DFT results

| Formula | Space group | Case | Method | Calculated Eg [eV] | expt. |
|---|---|---|---|---|---|
| Cs2Li2RhO4 | Immm | +3% biaxial strain in the (001) plane | DFT-HSE06 | 1.81 | - |
| α-SnS | No. 62 | ε_biax = -0.8% in the (001) plane | LC-ωPBE | 5.31 | unstrained SnS (orthorhombic (GeS-type, Pnma)): band gap 1.16 eV (single crystal, 20 K, x-polarised optical absorption) |
| S2 Se2 Ti1 W1 | No. 164 | ε_biax = -0.5% in the (0001) plane | HSE06+D3(BJ) | 0.00 | - |
| AgCdAlTe3 | Cm | +1.6% biaxial strain in the (001) plane, other dimensions held | MS2 | 0.69 | - |
| MgBeSi2P4 | I-4 | - | PBEsol0 | 2.49 | - |
| Al8 As4 Bi1 P2 Sb1 | No. 121 | - | DFT-HSE06 | 1.45 | - |
| As8 Ga5 In3 | No. 160 | ordered R3m structure with 38% unlike-atom pairs | DFT-r2SCAN | 0.22 | - |
| Sn1 Te1 | No. 194 | - | SCAN | 0.00 | Sn1 Te1 (NaCl type, Fm-3m): band gap 0.18 eV (at L) |
| Co2Ti3Ge4 | C2/m | - | DFT-HSE06 | 0.00 | - |
| Be1 Hg4 Mg1 S6 | No. 8 | - | DFT-HSE06 | 1.69 | - |
| monoclinic WO₃ | No. 14 | shear strain of +1.5% between the [010] and [001] directions | DFT-PBEsol | 1.45 | unstrained WO3 (P21/c): band gap 2.6 eV (bulk) |
| Ba2 Bi1 Li2 Sb1 | No. 74 | ε_biax = +2% in the (001) plane | evGW@r2SCAN | 0.94 | - |
| K1 La1 S1 Se1 | No. 160 | - | PBEsol+SOC | 2.17 | - |
| B1 C1 Co2 Rh2 Y4 | No. 139 | -0.5% uniaxial strain parallel to [001] | DFT-HSE06 | 0.00 | - |
| S1 Se1 Te2 Zn4 | No. 8 | - | GW (G0W0@HSE06) | 2.32 | - |
| C₆H₈N₂ | No. 14 | - | HSE06+D3(BJ) | 4.04 | - |